DFT results

When VO2 (low-temperature phase, P21/c) is measured, the highest zone-centre phonon is 710 cm⁻¹ (infrared-active, E perpendicular to a_m, infrared spectroscopy).
Task: estimate the PBEsol result for paramontroseite VO2 [Pnma] (remark: without LO-TO splitting).
Answer: highest phonon wavenumber at q = 0 (without LO–TO splitting) 646 cm⁻¹

Q: What does r2SCAN give for Zn2Cu [P4/nmm]?
A: The average volume per atom is 13.1 Å^3/atom.

Q: What does r2SCAN give for Cs4TlF5 [I4] (remark: without LO-TO splitting)?
A: The highest phonon wavenumber at q = 0 (without LO–TO splitting) is 223 cm⁻¹.

Q: What does PET-MAD-S 1.6+D3(BJ) (machine-learned potential) give for AtCl3 [Cmc2_1] (strained +5.4% in shear between [100] and [001]) (remark: doubtful: it relaxed to a cell whose proportions differ from the given one's by over 8%; without LO-TO splitting)?
A: The highest phonon wavenumber at q = 0 (without LO–TO splitting) is 304 cm⁻¹.

Q: What does HSE06 give for Cs3H2F [Immm] (under 1.5 GPa pressure)?
A: The computed band-gap energy is 3.77 eV.

When unstrained AgGaSe2 (I-42d) is measured, the band gap is 1.7 eV (optical absorption edge).
Q: What does LDA give for AgGaSe2 [R-3m] (with the lattice vectors of AgInSe2)?
A: The computed band-gap energy is 0.00 eV.

Q: What does r2SCAN+D3(BJ)+SOC give for InGa2Al3Sb6 [P3m1] (under 4 GPa pressure)?
A: The average volume per atom is 27.9 Å^3/atom.

Q: What does PBEsol+DMFT give for HfV3B8 [P6/mmm]?
A: The long-time d-shell moment in the paramagnet (maximum over sites) is 0.144 Bohr magnetons, the maximum instantaneous local moment of a d shell is 1.772 Bohr magnetons and the effective mass enhancement is 1.174.

Experimentally, MgMoO4 (C2/m) has a refractive index of 1.84 (powder, at 589 nm, greatest principal value, grain immersion in white light).
Task: estimate the G0W0+BSE result for MgMoO4 [I41/a].
Answer: ground-state direct-exciton binding energy 0.972 eV and index of refraction n at a wavelength of 589 nm accounting for electron-hole attraction 2.127

Experiment gives Mn3Pt (Pm-3m) an ordered moment of 3 μB (for Mn, give or take 0.3, at 77 K, by neutron diffraction, on a powder).
Q: What does WC give for Mn3Pt [Pm-3m] (+3% biaxial strain in the (110) plane, other dimensions held)?
A: The density of states N(E) averaged over approximately EF ± 0.2 eV is 1.257 states/eV per atom, the average electron speed at the Fermi level is 3.382 10⁵ m/s, the spin polarization near EF is 15.72 % and the largest local magnetic moment (spin contribution) is 0.763 Bohr magnetons.

Task: estimate the r2SCAN result for Sr2Ag [Pnnm].
Answer: longest Ag bond length in the first coordination shell 3.205 Å

Q: What does r2SCAN give for Ga3AsBi2 [Cmc2_1]?
A: The average volume per atom is 28.6 Å^3/atom.

Q: What does PBEsol give for ScNaSSe [R3m]?
A: The formation enthalpy is -1.59 eV atom⁻¹.

Task: estimate the r2SCAN result for infinite-layer CaCuO2 ((110) in-plane biaxial strain of +1.6%).
Answer: strain perpendicular to the (110) plane -0.624 %

Task: estimate the PBEsol result for V6Nb [R-3].
Answer: min. optical phonon freq. at Γ (imag. as negative) 125.2 cm⁻¹

Experiment gives MoTe2 (2H hexagonal, P63/mmc) a band gap of 0.83 eV.
Task: estimate the r2SCAN+rVV10 result for MoTe2 [P-6m2].
Answer: computed band-gap energy 1.09 eV

Q: What does BEEF-vdW give for ordered Ba2Si0.5Ge0.5S2Se2 [Pm]?
A: The computed band-gap energy is 2.07 eV.

Q: What does r2SCAN+rVV10 give for WF5 [C2/c] ((001) in-plane biaxial strain of -1.2%)?
A: The longest W bond length in the first coordination shell is 1.980 Å and the strain perpendicular to the (001) plane is 0.220 %.

Q: What does PBEsol give for In2Ga2Al3Sb7 [R3m]?
A: The computed band-gap energy is 0.00 eV.

Q: What does PBEsol give for BaLaAgS3 [Cmcm] (uniaxial strain ∥ [001]: +1.5%) (remark: without LO-TO splitting)?
A: The highest phonon wavenumber at q = 0 (without LO–TO splitting) is 267 cm⁻¹.

Q: What does PET-MAD-S 1.6+D3(BJ) (machine-learned potential) give for Bi2STeCl2 [P3m1]?
A: The min. optical phonon freq. at Γ (imag. as negative) is 21.19 cm⁻¹.

Task: estimate the r2SCAN result for Nb2VRh [P4/mmm] ((001) in-plane biaxial strain of +1.5%).
Answer: strain perpendicular to the (001) plane -1.399 %

Task: estimate the r2SCAN+D3(BJ) result for TiTe2S [P2_1/m].
Answer: density of states N(E) averaged over approximately EF ± 0.4 eV 0.252 states/eV per atom, frequency of the highest optical mode at Γ in the computed cell 345.4 cm⁻¹ and mixing enthalpy with respect to P21/m TiS3 and P21/m TiTe3 12.57 meV atom⁻¹

Task: estimate the PBEsol result for 4H-Ag [P63/mmc] (-2% biaxial strain in the (0001) plane).
Answer: density of states N(E) averaged over approximately EF ± 0.2 eV 0.270 states/eV per atom, average electron speed at the Fermi level 13.71 10⁵ m/s and half-trace of the in-plane stress tensor (compression negative) -4.607 GPa